How well do first-principles methods describe HfGa2-type TiAl2?

Lattice constant c. In the lab it is 24.313 Å (r-TiAl2, HfGa2 type) and 24.297 Å. Calculations give 24.32 Å with DFT-PBE, 24.11 Å with DFT-PBEsol, 23.9 Å with DFT (LDA) and 24.16 Å with DFT-r2SCAN.

Density. Experiment gives 3.512 g/cm³ (X-ray density). Calculations give 3.623 g/cm³ with DFT-PBEsol, 3.536 g/cm³ with DFT-PBE, 3.62 g/cm³ with OFR2, 3.59 g/cm³ with DFT-r2SCAN and 3.733 g/cm³ with DFT (LDA).

Lattice constant a. In the lab it is 3.976 Å (HfGa2 type). Calculations give 3.948 Å with DFT-r2SCAN, 3.935 Å with DFT-PBEsol, 3.967 Å with DFT-PBE and 3.894 Å with DFT (LDA).